formula, space group, system, functional, remark, result, observed
SnSi2Ge3, "I-4m2, no. 119", "(100) face, 6.1-Å-thick slab passivated with hydrogen", DFT-LDA, -, CBM depth below vacuum 3.3 eV, -
fluorite-type CoSi2, "Fm-3m, no. 225", -, PET-MAD-S 1.6 (machine-learned potential), -, cell volume per atom 12 Å³/atom, volume = 12.87 Å³/atom (diffraction)
FeOCl-type TiNI, -, "2D sheet, 1-layer", PET-MAD-S 1.6+D3(BJ) (machine-learned potential), -, cleavage energy Ecl 0.4 J/m^2, -
InS, "P63/mmc, no. 194", "2D sheet, layer count 2", r2SCAN+rVV10, -, CBM effective mass 0.23 m_0, -
Hg3Te2Br2, "I213, no. 199", "point defect Bi_Te, 1 out of 8", GGA-PBEsol, doubtful, M_tot per cell 0.500 Bohr magnetons; maximum site-projected spin moment 0.087 Bohr magnetons, -
W2S3O3, "Fmmm, no. 69", -, r²SCAN, doubtful: the cell and its end members may not have kept one structure, "energy of mixing ΔE_mix (reference states: WO3 and WS3, both in space group Pm-3m) 69.97 meV per atom", -
1T-TaS2, "P-3m1, no. 164", "point defect P_S, 1 out of 18", GGA-PBE, doubtful: it includes the strain energy of another functional's geometry, substitutional energy 1.3 eV, -
GaAl3N4, P3m1, "C substituting for N (site 4 of 4), under +3% of biaxial strain in the (0001) plane, 6.25% C", HSE06+D3(BJ), -, calculated E_gap (HOMO-LUMO) 1.179 eV, -
Mo4Ta, "I4/m, no. 87", -, AM05, doubtful: it includes the strain energy of another functional's geometry, enthalpy of formation -0.1 eV atom⁻¹, -
SnSSe, "C2/m, no. 12", "2D sheet, layer count 3", HSE06@PBE, -, calculated direct band gap 1.496 eV, -
rocksalt LiCl, "Fm-3m, no. 225", -, r²SCAN, -, bulk modulus B 36 GPa, bulk modulus = 29.8 GPa
Al3Pt2, "P-3m1, no. 164", "(10-10) face, film thickness 11.0 Å", GGA-PBEsol, doubtful: it includes the strain energy of another functional's geometry, E_surf 2.1 J/m^2, -
Hf2AgSb3, "P-4m2, no. 115", "point defect Nb_Hf, 1 out of 8", GGA-PBE, doubtful: it includes the strain energy of another functional's geometry, substitutional energy 0.7 eV, -
NaRbO2, "Pmmn, no. 59", -, GGA-PBEsol, -, CBM effective mass 0.93 m_0, -
Ga2SeS, "P-6m2, no. 187", "point defect P_S, 1 out of 8", PBE0, -, calculated largest gap near EF 1.554 eV; calculated E_gap (HOMO-LUMO) 0.000 eV, -
Sn3Si2GeO12, "P2, no. 3", -, HSE03, -, calculated band-gap energy 3.4 eV, -
WSeTe, R3m, "sheet, 2 layers", r2SCAN+D3(BJ), -, calculated band-gap energy 0.9 eV, -
CuPt-ordered In2PAs, -, "(11-20) face, film thickness 8.5 Å", GGA-PBE, -, calculated band-gap energy 1.2 eV, -
Nb2V2CN3, Cm, "(010) surface, 4.6 Å film", revPBE, -, density of electronic states g(E) within roughly 0.2 eV on either side of the Fermi level 0.612 states/eV per atom, -
SnSi2, "C2/m, no. 12", -, MACE-MPA-0 (machine-learned potential), -, cell volume per atom 25 Å³/atom, -
GaSc, "Pm-3m, no. 221", -, GGA-PBE, -, density of electronic states g(E) within roughly 0.2 eV on either side of the Fermi level 0.464 states/eV per atom; average electron speed at the Fermi level 4.064 10⁵ m/s, -
CrB-type NiZr, -, "(110) face, film thickness 9.3 Å", GGA-PBEsol, -, work function φ 3.0 eV, -
TaSiAs, "P4/nmm, no. 129", -, GGA-PBEsol, -, cell volume per atom 16 Å³/atom, volume = 16.03 Å³/atom (diffraction)
CdGeAs2, -, "(110)-cut slab, thickness ≈ 8 Å, indices referred to the ordered cell", GGA-PBEsol, -, lattice constant a 7.045 Å; b-axis lattice constant 7.045 Å; mean NN distance 2.459 Å; separation of the outermost nuclei along the surface normal 7.286 Å, -
Zn4TeSe3, P-43m, -, GGA-PBE, -, lattice constant a 5.854 Å; density 5.182 g/cm3; mean NN distance 2.522 Å; mean Se–neighbor distance (4 nearest neighbors) 2.507 Å, -
SbBr3, "C2/m, no. 12", "2D sheet, 1-layer", vdW-DF, -, CBM depth below vacuum 4.7 eV, -
Na3PS4, I-43m, "(001) surface, 17.3 Å film", HSE06@PBE, -, calculated direct band gap 3.452 eV, "bulk Na3PS4 (P-421c): band gap = 4.05 eV (powder, UV-vis diffuse reflectance)"
Sc4BaSi3, "P4/mmm, no. 123", "point defect Si_i[0], 32-atom simulation cell", r²SCAN, -, density of electronic states g(E) within roughly 0.4 eV on either side of the Fermi level 0.549 states/eV per atom, -
Bi2As2Se3Te3, "Pm, no. 6", -, PBE+D3(BJ), -, mean As–neighbor distance (6 nearest neighbors) 2.861 Å, -
Pt2CuAl, P4/mmm, -, GGA-PBE, -, density of electronic states g(E) within roughly 0.4 eV on either side of the Fermi level 0.218 states/eV per atom, -
ZrMgLi2O4, "I-4m2, no. 119", "(100) face, film thickness 10.5 Å", HSE, -, ionisation energy 6.2 eV, -
Cs2O, -, "(11-20)-cut slab, ca. 8 Å thick, outermost cesium exchanged for potassium", HSE06@PBE, -, ionisation energy 3.0 eV, -